Computed values

Calculations on Cd₅Be₃S₇Te (Cm, no. 8) (uniaxial strain ε = -3% along [010]) with PBEsol yield a volume of 20.9 Å³/atom.
With r2SCAN, we obtain for half-Heusler YNiSb (biaxially strained by -1.6% in the (001) plane) a harmonic mean of the directional hole effective masses of 0.230 mₑ, a total energy per atom referenced to zero strain of 8.244 meV per atom and a mean biaxial stress (tension positive) of -3.933 GPa.
Calculations on ordered In₀.₂₅Al₀.₇₅As₀.₅P₀.₅ (P3m1, no. 156) with rMS-RPBEl yield a formation energy per atom of -0.47 eV/atom.
Calculations on Pd2AuMg (P42/mmc) (+0.5% uniaxial strain along [110]) with EAM (force field) yield a volume of 17.0 Å³/atom.
With HSE06, we obtain for CaIrO3-type magnesium metagermanate (pressure: 2 GPa) a volume of 9.0 Å³/atom. When MgGeO3 (C2/c) at ambient pressure is measured, the volume is 10.88 Å³/atom (293 K, diffraction).
With r2SCAN, we obtain for Pr₂Zr₂O₅S₂ (I4/mmm, no. 139) (pressure: 2.5 GPa) a volume of 17.3 Å³/atom.
Calculations on BeMg₂SSe₂ (Imm2, no. 44) with PBEsol (remark: without LO-TO splitting) yield a top zone-centre optical mode of 509 cm⁻¹.
With SevenNet-0 (machine-learned potential), we obtain for Zr₅Ta (P6̄2m, no. 189) a C44 of 14.41 GPa, a Hill-averaged Poisson ratio of 0.457, a polycrystalline P-wave velocity of 3.855 km/s, a S-wave velocity of the polycrystalline material of 1.089 km/s and an elastic Debye temperature θ_D of 131.0 K.
Calculations on BaSrCrSnO₆ (F4̄3m, no. 216) (ε_biax = +3% in the (001) plane, all other strains zero) with PBEsol yield a total magnetic moment per atom of 0.20 Bohr magnetons per atom.
With r2SCAN, we obtain for SrCa₂N₂ (P3̄m1, no. 164) a C13 of 51.34 GPa, a C33 of 80.02 GPa, a C44 of 51.04 GPa, a Hill-averaged Poisson ratio of 0.299, a polycrystalline P-wave velocity of 5.703 km/s and a S-wave velocity of the polycrystalline material of 3.052 km/s.
With HSEsol, we obtain for KCuH₃ (I4/mmm, no. 139) a theoretical E_g of 1.47 eV.
With PBEsol, we obtain for Rb₂Sc₂As₂S (I4/mmm, no. 139) a formation energy per atom of -1.08 eV/atom.
Calculations on hexagonal close-packed nickel (uniaxial strain ε = +1.5% along [0001]) with LDA yield a total magnetic moment per atom of 0.59 Bohr magnetons per atom. Measurements on unstrained Ni (phase not stated) find a saturation moment per atom of 0.62 μB (total moment, spin plus orbital).
With HSE06, we obtain for ordered Cd₀.₇₅Hg₀.₂₅S₀.₅Se₀.₅ (R3m, no. 160) (biaxially strained by -0.8% in the (112̄0) plane) a strain along the (112̄0) plane normal of 0.780 %.
Calculations on CH₃N₃O₂Se (P1̄, no. 2) with TM (remark: doubtful) yield an electron band mass of 3.36 mₑ.
Calculations on C10H16N4O4 (P21/c) (at 2 GPa) with HSE06+D3(BJ) (remark: without LO-TO splitting) yield a top zone-centre optical mode of 3284 cm⁻¹.